With HSE03, we obtain for γ′-trinickel aluminide in #221 a stiffness matrix element C44 of 132.3 GPa, a largest atomic spin magnetic moment of 0.530 μB, a Voigt-Reuss-Hill Poisson ratio ν_VRH of 0.297, a longitudinal sound velocity vl (polycrystalline) of 6.193 km s⁻¹, an aggregate shear-wave velocity VS of 3.330 km s⁻¹ and an elastic-constant Debye temperature TD of 495.6 K. In experiments on Ni3Al (Pm-3m), the C44 is 120 GPa (γ'), the ordered moment is 0.075 μB (cubic Cu3Au type (L1_2), for Ni, magnetisation), the Poisson's ratio is 0.305 (cubic L12, ceramic, 300 K) and the Debye temperature is 391 K (calorimetric, specific heat).
With DFT (LDA), we obtain for B20 MnSi in P213 a magnetic moment of 0.3 Bohr magnetons per atom. In experiments on it, the saturation moment per atom is 0.2 μB (below Curie temperature).
With MACE-MPA-0+D3(BJ) (machine-learned potential), we obtain for LuLaSe₃ in #62 a ΔHf of -2.0 eV atom⁻¹.
Calculations on Mn₄TaSc in #123 with PET-OMat-S (machine-learned potential) yield a lowest Γ-point phonon frequency excluding acoustic modes (imaginary reported as negative) of 108.0 cm^-1.
Calculations on RhCo3 in P-6m2 (+1% uniaxial strain along [0001]) with DFT-PBEsol yield a mean strain normal to the load axis of -0.217 %.
With DFT-PBEsol, we obtain for MnNi6Zn in P4/mmm a N(E) within ~0.2 eV of EF of 1.085 states/eV per atom, a spin polarization around the Fermi energy of -12.97 %, a largest atomic spin magnetic moment of 2.976 μB, a magnetocrystalline anisotropy per atom (positive favours an easy axis over an easy plane) of 0.028 meV/atom, a uniaxial magnetocrystalline anisotropy constant Ku (positive for easy axis) of 0.418 MJ/m³ and a μ_orb of the most magnetic element of 0.013 μB.
Calculations on Ta₂MgS₄ in #44 with DFT-r2SCAN (remark: doubtful: the gap is so narrow that the bands may be inverted) yield a me* of 0.46 mₑ.
With DFT-HSE06, we obtain for Cd4Sn2SeTe5 in P3m1 a N(E) within ~0.4 eV of EF of 0.120 states/eV per atom.
Calculations on C₂H₇ClN₄O₅ in #14 (at 2 GPa) with r²SCAN+D3(BJ) yield an a-axis length of 7.897 Å, a b-axis length of 9.125 Å, a lattice parameter c of 9.355 Å, a density of 2.078 g/cm^3, a mean NN distance of 1.166 Å and a shortest H nearest-neighbour distance of 1.008 Å.
Calculations on AlZn₂La₄ in #166 with DFT-PBEsol yield a N(E) within ~0.2 eV of EF of 1.008 states/eV per atom.
Calculations on Al₈Ni₂Nb in #71 (+4.5% biaxial strain in the (100) plane) with DFT-HSE06 yield a N(E) within ~0.4 eV of EF of 0.231 states/eV per atom, a ΔE vs. the undeformed cell of 34.03 meV/atom and an average in-plane normal stress (+ tensile, − compressive) of 7.666 GPa.
With rVV10, we obtain for C₁₀H₆N₂O₄ in #2 (at 4.5 GPa) (remark: doubtful: the cell isn't fully relaxed) a lowest Γ-point phonon frequency excluding acoustic modes (imaginary reported as negative) of 71.28 cm^-1.